Task: estimate the HSE06 hybrid DFT result for Cu2ZnSiSe4 (I-42m).
Answer: computed energy band gap 1.61 eV
Experimentally, Cu2ZnSiSe4 (Pmn21) has a band gap of 2.35 eV (roughly, a direct gap, at room temperature, by electrolyte electroreflectance, on a single crystal).

Task: estimate the HSE06 hybrid DFT result for ordered In0.5Al0.5Se (P-6m2).
Answer: computed energy band gap 1.98 eV

Q: What does DFT (PBEsol) give for Rh2UO6 (P42/mnm)?
A: The computed energy band gap is 0.35 eV.

Q: What does r²SCAN+D4 give for As1 Li1 S1 Te1 (Cm)?
A: The computed energy band gap is 0.28 eV.

Q: What does HSE06 hybrid DFT give for Cu1 La1 Mg1 S3 (Cmcm)?
A: The computed energy band gap is 2.03 eV.

Task: estimate the GW (G0W0@r²SCAN) result for S6 Sn1 Sr1 Zr2 (P21/m) (start: r²SCAN).
Answer: computed energy band gap 1.92 eV

Task: estimate the HSE06 hybrid DFT result for S2 Sm1 Tl1 (R-3m) (remark: 4f levels left out).
Answer: computed energy band gap 2.15 eV

Task: estimate the HSE06 hybrid DFT result for Li1 O4 Sc1 Zr1 (Imma).
Answer: computed energy band gap 5.20 eV